CsCl-type RhAl was studied in PBEsol, where its a equals 2.972 Å, its crystal density equals 8.213 g/cc, its mean nearest-neighbour distance equals 2.574 Å, its d_min(Rh–first shell) equals 2.574 Å and its longest Rh bond length in the first coordination shell equals 2.574 Å. When RhAl (Pm-3m) is measured, a = 2.98 Å (CsCl type) and the density is 8.1 g/cm³ (X-ray). GaBP2 (space group P-4m2, no. 115) was studied in PBE, where its average volume per atom equals 15.9 A^3/atom. Ru2Pt (space group P-3m1, no. 164) was studied in PBEsol, where its ρ0λ along c equals 8.575 10⁻¹⁶ Ω m². Within LDA, MgGeF4 (space group Pmn21, no. 31) is found to have an average volume per atom of 10.9 A^3/atom. LiNbO3-type MgSiO3 was studied in PBE, where its static εr equals 14.0. As measured, MgSiO3 (phase not stated) has a static permittivity of 6 (ceramic, at 1 MHz). A sheet of Bi2Se3 was studied in HSE06, where its VBM depth below vacuum equals 6.36 eV. MgZn3O4 (space group I-42m, no. 121) (+3% isotropic strain within the (100) plane) was studied in HSE06@PBE, where its computed smallest direct gap equals 2.840 eV. Experimentally, MgZn3O4 (alloy, P63mc) has a band gap of 3.83 eV (film, optical absorption). defect chalcopyrite CdGa2Te4 was studied in PBE, where its a equals 6.267 Å, its c equals 12.01 Å, its crystal density equals 5.368 g/cc and its mean nearest-neighbour distance equals 2.700 Å. When it is measured, a = 6.093, c = 11.81 Å (defect chalcopyrite, 298 K) and the density is 5.77 g/cm³ (defect chalcopyrite). Within PBEsol, a two-dimensional structure of Mo2SSe3 (uniaxially strained by +3% along a shortest lattice vector) (remark: doubtful) is found to have a VBM depth below vacuum of 5.38 eV. Within PBE, TaNbCN (space group P-6, no. 174) (+2% uniaxial deformation along [0001]) is found to have an average transverse strain of -0.424 %. Within LDA, RuCoNiSi6 (space group P3m1, no. 156) (-1.5% isotropic strain within the (0001) plane) is found to have an a of 3.738 Å, a c of 9.652 Å, a crystal density of 5.504 g/cc, a mean nearest-neighbour distance of 2.289 Å, a d_min(Ru–first shell) of 2.365 Å and a longest Ru bond length in the first coordination shell of 2.510 Å. RuFe3Sn4 (space group R3) was studied in PET-OMat-S (machine-learned potential), where its elastic modulus C44 equals 35.73 GPa, its Poisson's ratio (Voigt–Reuss–Hill average) equals 0.294, its longitudinal sound velocity vl (polycrystalline) equals 3.847 km s⁻¹, its transverse wave speed cT in a polycrystalline solid equals 2.079 km s⁻¹ and its θD from elastic constants equals 267.6 K. Within r²SCAN, Ti2ZrMoSi4 (space group Pmm2, no. 25) is found to have an E_form of -0.41 eV/atom. Within HSE06@PBE, MgZnO2 (space group Pmn21) (at 10 GPa) is found to have a computed bandgap of 3.92 eV. Measurements on MgZnO2 (alloy, P63mc) find a band gap of 4.5 eV (film). Pb2HfSnO6 (space group P4/mmm) (at 10 GPa) was studied in LDA, where its computed bandgap equals 2.46 eV. Al5NP2As2 (space group R3m, no. 160) was studied in r²SCAN, where its mh* (harmonic average over directions) equals 0.335 m_0. IrCu2Al3 (space group Fmm2, no. 42) (constrained to the CoCu2Al3 lattice) was studied in PBEsol, where its N(E) within ~0.2 eV of EF equals 0.346 states/eV per atom. FeAs4 (space group C2/c, no. 15) was studied in PBEsol, where its computed smallest direct gap equals 0.290 eV. Al3AsSb2 (space group I-4m2, no. 119) was studied in PBE+D3, where its elastic modulus C13 equals 41.95 GPa, its elastic modulus C33 equals 87.18 GPa, its elastic modulus C44 equals 42.22 GPa, its Poisson's ratio (Voigt–Reuss–Hill average) equals 0.257, its hardness (Vickers, empirical estimate) equals 5.017 GPa and its longitudinal sound velocity vl (polycrystalline) equals 5.025 km s⁻¹. Cu3In (space group Pm-3m) was studied in rSCAN, where its computed bandgap equals 0.00 eV. bronze-phase TiO2 was studied in PBE, where its average volume per atom equals 12.2 A^3/atom. In the lab, TiO2 (P42/mnm) shows a volume of 10.39 Å³/atom (diffraction). Within PBEsol, cubic SrTiO3 (space group Pm-3m, no. 221) (-1% uniaxial deformation along [110]) is found to have a min. optical phonon freq. at Γ (imag. as negative) of -92.50 1/cm and a mean electronic dielectric constant ε∞ of 6.371. Measurements on unstrained SrTiO3 (Pm-3m) find an electronic permittivity of 5.8 (powder, infrared reflectivity fit). Within r²SCAN, CoNi3Ge2Si2 (space group Pmm2, no. 25) is found to have a c of 18.94 Å, a crystal density of 7.537 g/cc, a mean nearest-neighbour distance of 2.333 Å, a d_min(Ni–first shell) of 2.260 Å and a longest Ni bond length in the first coordination shell of 2.712 Å. CuPt-ordered Ga2PAs was studied in r²SCAN, where its average volume per atom equals 21.4 A^3/atom.